compound, symmetry, case, functional, remark, result, observed
RhPt2Al2, P-3m1, -, vdW-DF3-opt1, -, ΔEf -0.85 eV per atom, -
Ni5Ge, Cmmm, on the lattice of Ni5Si, r2SCAN, -, lowest ω_opt(Γ) (< 0 if imaginary) 182.0 1/cm, -
LaInCN2O2, P3m1, -, r2SCAN, -, electron effective mass 0.71 m_e, -
MgMnCo4Au2N2, I4/mmm, -, PBEsol, -, magnetic moment per atom 0.71 μ_B/atom, -
AgIn2AsTe2, I-4m2, -, HSE06, without LO-TO splitting, top zone-centre optical mode 208 1/cm, -
Al2S2Te, I41md, -, r2SCAN, -, θD from the mean sound velocity 301.1 K, -
zinc-blende aluminum nitride, -, -, LDA (VWN), -, calculated band-gap energy 3.24 eV, "band gap 5.34 eV (zinc blende, indirect)"
Ru2NiAl3, P4/mmm, -, PBEsol, -, length of lattice vector a 2.970 angstrom; lattice constant c 8.678 angstrom; calculated density 7.416 g/cm³; mean nearest-neighbour distance 2.538 angstrom; avg. distance from Al to its 14 NNs 2.719 angstrom, -
Ruddlesden-Popper Ba2ZrO4, I4/mmm, at 9 GPa, PBEsol, -, cell volume per atom 15.5 A^3/atom, Ba2ZrO4 (I4/mmm) at ambient pressure: volume 17.16 Å³/atom (diffraction)
Mg3AlGaO6, R3m, -, SOGGA, -, mean clamped-ion dielectric constant 3.370; directionally averaged long-wavelength refractive index 1.836; linear birefringence (e-ray index minus o-ray index) -0.006, -
LaYMo2N6, Pm, +2.4% uniaxial strain along [001], M06-HF, -, calculated Eg (direct) 7.828 eV, -
MgHf2Ti, P4/mmm, -, HSE06, -, lowest ω_opt(Γ) (< 0 if imaginary) 79.68 1/cm, -
PdCu3, I4/mmm, -, MACE-MPA-0 (machine-learned potential), -, lowest ω_opt(Γ) (< 0 if imaginary) 131.7 1/cm, -
Fe3Ga, Immm, "+2% uniaxial strain along [010], other dimensions held", LDA (VWN), -, DOS within ~0.2 eV of EF 0.773 states/eV per atom; Fermi-surface average of vF 2.979 10⁵ m/s; spin polarization near EF -28.99 %; maximum local spin moment 2.305 μ_B, "unstrained Fe3Ga (Fm-3m): ordered moment 2.18 μB (for Fe, 298 K, site D)"
Li2TaBiO6, R3, +1.5% biaxial strain in the (0001) plane, r2SCAN, -, lattice strain perpendicular to the (0001) planes -0.977 %, -
Sc2FeAuC, P4/mmm, at 4 GPa, PET-OMat-S (machine-learned potential), without LO-TO splitting, top zone-centre optical mode 825 1/cm, -
BeCu2SnTe4, I-42m, -, WC, -, DOS within ~0.2 eV of EF 0.172 states/eV per atom, -
ZnIn2, I4/mcm, on the lattice of AgIn2, PBEsol, -, "DOS within ~0.2 eV of EF 0.380 states/eV per atom; unscreened plasma energy averaged over polarisation directions 8.966 eV; intraband plasma frequency ωp (E ∥ ab) 8.938 eV; ħω_p,c 9.023 eV; direction-averaged ρλ 8.473 10⁻¹⁶ Ω m²; in-plane ρλ product 8.488 10⁻¹⁶ Ω m²", -
GeSb4STe6, P-3m1, -, r2SCAN+rVV10, -, cell volume per atom 30.5 A^3/atom, -
RuIrAu2, I-4m2, -, PBEsol, -, compression modulus 260 GPa, -
Y6InBiO2, Fm-3m, -, AM05, doubtful: it includes the strain energy of another functional's geometry, ΔEf -1.43 eV per atom, -
MgScPtAu, F-43m, -, PET-OMAD-S (machine-learned potential), -, compression modulus 116 GPa, -
CuAu-ordered GaAlAs2, P-4m2, -1.5% biaxial strain in the (100) plane, r2SCAN, -, E_strain 5.466 meV/atom; average in-plane stress (tensile positive) -2.526 GPa, -
CaZn2La, Fm-3m, -, BLYP, doubtful, Fermi-surface average of vF 4.200 10⁵ m/s, -
La3BiSe3, C2/m, -, HSE06, -, calculated band-gap energy 1.28 eV, -
Ag7Sn, Fm-3m, +1% biaxial strain in the (111) plane, r2SCAN, -, lowest ω_opt(Γ) (< 0 if imaginary) 59.00 1/cm, -
Ta2W2Mo, C2/m, -, PBEsol+DMFT, -, maximum long-time d-shell magnetic moment in the paramagnetic phase 0.000 μ_B; largest instantaneous d-shell moment m_inst 1.726 μ_B; quasiparticle mass renormalization 1.015, -
Si2Ge3C, Imm2, -, optB88-vdW, -, DOS within ~0.4 eV of EF 0.048 states/eV per atom, -
WMoVCrC2, P4mm, -, HSEsol, -, compression modulus 351 GPa, -
Ni3Ag, Pm-3m, -, r2SCAN, -, ΔEf 0.27 eV per atom, -
MgLa4Al, P4/mmm, -, r2SCAN, -, calculated band-gap energy 0.00 eV, -
SrLa2S2F4, I4/mmm, +1% biaxial strain in the (001) plane, r2SCAN, without LO-TO splitting, top zone-centre optical mode 376 1/cm, -